Computed values

formula  space group  case  measured  theory  result
GaAlSb2  P-4m2  -  -  DFT-PBE  lattice constant a 4.404 Å; lattice constant c 6.215 Å; density 4.687 g/cm³; mean distance to the nearest neighbour 2.695 Å
ZrSnSe4  P2/m, monoclinic  -  -  optB88-vdW  formation energy -0.80 eV per atom
ordered Zr0.5Ti0.5N  R-3m, rhombohedral  -  -  DFT-PBEsol  volume 10.5 Å³ per atom
ordered Mg0.5Cd0.5  Pm-3m, cubic  -  -  DFT (LDA)  density of states within about 0.2 eV of the Fermi level 0.323 states/eV per atom
PbAl2TiO6  I-42m, tetragonal  at 15 GPa  -  DFT-PBE  lattice constant a 5.122 Å; lattice constant c 7.354 Å; density 6.972 g/cm³; mean distance to the nearest neighbour 1.949 Å; shortest distance from O to its first shell of neighbours 1.838 Å; longest distance from O to its first shell of neighbours 1.987 Å
NiFeCo  I4mm, tetragonal  -  -  DFT-PBE  density 8.563 g/cm³; mean distance to the nearest neighbour 2.487 Å; lattice constant a 2.492 Å; lattice constant c 10.83 Å; mean distance from the Ni site to its 12 nearest neighbours 2.505 Å
wurtzite BeO  P63mc  +3% uniaxial strain along [11-20]  unstrained BeO (P63mc): volume 6.90 Å³/atom (diffraction)  DFT-PBEsol  volume 7.0 Å³ per atom
BN  Fmm2  -3% uniaxial strain along [010], other dimensions held  -  DFT (LDA)  lowest optical phonon at the zone centre (negative if imaginary) 752.9 cm⁻¹